## Ti$_4$MoN$_5$(100) surface [C2/m], 17.2 Å film
PBEsol results
computed band-gap energy: 0.0 eV

## Cd$_3$Se$_2$Te(110) surface [Cmc2$_1$], 8.7 Å film
HSE06@PBE results
computed band-gap energy: 2.2 eV

## Ta4NbVN6 [P-6]
r2SCAN results
computed band-gap energy: 0.0 eV

## OsRuAl$_4$(100) surface [C2/m], 8.4 Å film
HSE06 results
computed band-gap energy: 0.0 eV

## CdI2-type MnI$_2$, 2D slab, 1 layer
WC results
remark: not the ground state
computed band-gap energy: 1.0 eV
measured: MnI2 (P-3m1): band gap 4.4 eV (film, 1 layer, scanning tunnelling microscopy and spectroscopy)

## Al$_2$NP(11-20) surface [R3m], 5.2 Å film
HSE06 results
computed band-gap energy: 1.7 eV

## A-type Y$_2$O$_3$(0001) surface, 11.8 Å film
HSE06@PBE results
computed band-gap energy: 5.7 eV
measured: bulk Y2O3 (Ia-3): band gap 5.6 eV (approximate value)

## GaB2As3 [Imm2], (100) surface, 3.6 Å film
PBE0@PBE results
computed band-gap energy: 2.9 eV

## Sb$_2$S$_3$ [C2/m], 2D slab, 3 layers
HSE06@PBE results
computed band-gap energy: 1.5 eV
measured: bulk Sb2S3 (orthorhombic): band gap 1.7 eV (0 K, approximate)

## HfW$_2$GeO$_8$ [Immm]
PBE results
computed band-gap energy: 0.0 eV

## ordered AlP$_{0.25}$As$_{0.75}$ [Amm2]
HSEsol results
computed band-gap energy: 1.9 eV

## InGaAlN$_3$(010) surface [Cm], 14.7 Å film
PBEsol results
computed band-gap energy: 1.2 eV

## argutite (GeO$_2$), (100) facet, 9.0 Å film
HSE06@PBE results
computed band-gap energy: 3.6 eV
measured: bulk GeO2 (rutile, P42/mnm): band gap 4.68 eV (10 K, optical absorption)

## AlSe [C2/m], 2D slab, 1 layer
HSE06@PBE results
computed band-gap energy: 2.3 eV

## HfSSe [P3m1]
PBE0@PBE results
computed band-gap energy: 2.0 eV

## PbSiGe$_2$(010) surface [Cm], 4.2 Å film
LDA results
computed band-gap energy: 0.4 eV

## HfTi$_2$N$_3$(10-10) surface [P-3m1], 7.9 Å film
SCAN results
computed band-gap energy: 0.0 eV

## Al$_3$Ga$_3$As$_4$P$_2$ [Cm]
HSE06@PBE results
computed band-gap energy: 2.0 eV

## FeSb$_2$, (001)-oriented film, about 8 Å thick, with Cr for the outermost Fe
AM05 results
computed band-gap energy: 0.0 eV

## ordered Sn$_{0.125}$Si$_{0.875}$ [Pmm2]
HSE06 results
computed band-gap energy: 0.8 eV

## Mg$_4$Zn$_3$O$_7$(100) surface [C2/m], 9.5 Å film
HSE06@PBE results
computed band-gap energy: 3.3 eV

## Ga4AlP2As3 [R3m], (11-20) surface, 7.8 Å film
PBE results
computed band-gap energy: 1.1 eV

## ordered InGaSb$_{0.25}$As$_{0.75}$Bi [R3m]
HSE06+D3(BJ)-ATM results
computed band-gap energy: 0.0 eV

## monoclinic CoAs$_2$
PBE results
computed band-gap energy: 0.2 eV
measured: band gap 0.35 eV (thermal gap, approximate)